Calculated properties

Task: estimate the r2SCAN meta-GGA result for MnFe3N [No. 123].
Answer: net magnetic moment 0.9 μB/atom

Q: What does r2SCAN+U+rVV10 give for SrLaMnO4 [No. 107]?
A: The density is 6.13 g/cm³, the energy above competing phases is -7 meV/atom and the states at Fermi level is 0.15 per eV per atom.

Q: What does HSE06 hybrid DFT give for CaLa2Se4 [I-42d]?
A: The theoretical least direct gap is 2.59 eV.

Q: What does r2SCAN meta-GGA give for Ca2IrSi2 [No. 71]?
A: The volume is 20 Å³/atom.

Task: estimate the r2SCAN meta-GGA result for TiAl3-type VPt3.
Answer: bulk modulus 257 GPa

Q: What does r2SCAN+U give for Fe3(PO4)2 [No. 14] (remark: the magnetic order is undecided)?
A: The largest atomic moment is 3.42 μB, the magnetisation is 0.27 T and the lead of parallel spins over the best other order is -4 meV per magnetic atom.

Q: What does HSE06+D3 give for FeSc2CrN4 [No. 69]?
A: The volume is 10 Å³/atom.

Task: estimate the r2SCAN meta-GGA result for Li2As [No. 225].
Answer: formation energy -0.5 eV/atom

Task: estimate the DFT (PBE) result for spherocobaltite (CoCO3).
Answer: net magnetic moment 0.0 μB/atom

Task: estimate the a Pourbaix diagram (r2SCAN, with tabulated energies of ions and oxides) result for KNbO3 [No. 221].
Answer: largest share of its atoms other than O and H that dissolve or leave as gas at pH 1 from −0.7 to 0.7 V 50 %, volume of the solids with oxygen that it turns into where it is least stable at pH 1 from −0.7 to 0.7 V, over its own 0.0 and largest driving force to decompose in water at pH 1 from −0.7 to 0.7 V 0.43 eV per atom

Task: estimate the r2SCAN+rVV10 result for Cr2SeCl8 [No. 12].
Answer: density 2.94 g/cm³, energy above competing phases 69 meV/atom and cohesive energy 3.09 eV/atom

Task: estimate the DFT (PBE) result for RbVO3 [No. 57].
Answer: theoretical band gap 3.0 eV
When it is measured, the band gap is 3.1 eV (powder, 295 K, diffuse reflectance).

Q: What does r2SCAN meta-GGA give for Ba2MnTiO6 [No. 166]?
A: The formation energy is -3.0 eV/atom.

Task: estimate the HSE06 hybrid DFT result for orthorhombic perovskite CdHfO3.
Answer: theoretical band gap 4.1 eV

Q: What does r2SCAN meta-GGA give for Co3S8 [No. 148]?
A: The formation energy is -0.4 eV/atom.

Q: What does r2SCAN, of the electrons alone, at long wavelengths give for Th(SeO3)2 [No. 15]?
A: The refractive index is 1.902 and the birefringence is 0.212.